Computed values

Formula	Space group	expt.	Theory	K_0 [GPa]
ScIr3B	Pm-3m, no. 221	-	r²SCAN	257
B1 ZnO	-	bulk modulus 191 GPa (powder, 300 K, X-ray P-V-T Birch-Murnaghan fit)	r²SCAN+rVV10	199
MgCrO4	Cmcm, no. 63	-	r²SCAN+rVV10	75
Ti3ZnB4	Pmmm	-	r²SCAN	201
La8Ge5Te	I-4, no. 82	-	r²SCAN	50
La2AlSb4	P-4m2, no. 115	-	r²SCAN+rVV10	60
LaY2Au3	P21/m	-	r²SCAN	81
Sr2YO3	Immm, no. 71	-	r²SCAN	110